DFT results

crystal; space group; case; functional; remark; result; experiment
Ba2ZrTiO6; P4/mmm, #123; +1.5% equibiaxial strain in (110); rigid-ion Morse (force field); -; volume per atom 14.0 Å3/atom; -
Mo6Cu7; R-3m, #166; +3% equibiaxial strain in (0001); PBE; -; average DOS within approximately ±0.4 eV of the Fermi level 0.838 states/eV per atom; -
RuFe3Si4; R3, #146; +1% (0001) biaxial strain, out-of-plane dimension fixed; PET-OMat-S (machine-learned potential); without LO-TO splitting; maximum zone-center phonon frequency (no LO-TO splitting) 450 1/cm; -
NaBiO2; P4mm, #99; -; LDA (VWN); -; calculated minimum direct band gap 1.276 eV; -
Sc5B2N7; R3m, #160; -; r2SCAN; -; electron effective mass 0.30 mₑ; -
ordered Cd0.25Zn0.75S; P3m1, #156; under +4.5% shear between [0001] and [11-20]; PBE; -; calculated minimum direct band gap 1.464 eV; Cd0.25Zn0.75S (alloy, P63mc): band gap 3.2 eV (film, optical absorption)
ZrSi2O6; C2, #5; -; RPBE; -; mh* (harmonic average over directions) 4.726 mₑ; -
MgCoMn3O8; R-3m, #166; -; PBE+U; -; formation energy per atom -1.96 eV atom⁻¹; -
ordered Ga0.5Al0.5N; P3m1, #156; ordered P3m1 structure with 17% unlike-atom pairs; PBE+D3; doubtful: it includes the strain energy of another functional's geometry; formation energy per atom -1.02 eV atom⁻¹; -
HfSi2O6; C222, #21; under an applied pressure of 3 GPa; PBEsol; -; volume per atom 16.5 Å3/atom; -
Sr2HfTiO6; P4/mmm, #123; -; PBEsol; -; "ρ 6.437 g/cm3; avg. NN distance rNN 2.130 angstrom; unit-cell parameter a 4.015 angstrom; lattice constant c 7.962 angstrom; Ti-site bond length averaged over the 6 nearest neighbours 1.976 angstrom"; -
ordered Ge0.5Si0.5O2; Cmmm, #65; +2.4% equibiaxial strain in (001); PBEsol; -; "E_strain 11.96 meV atom⁻¹; average in-plane stress (tensile positive) 9.106 GPa"; -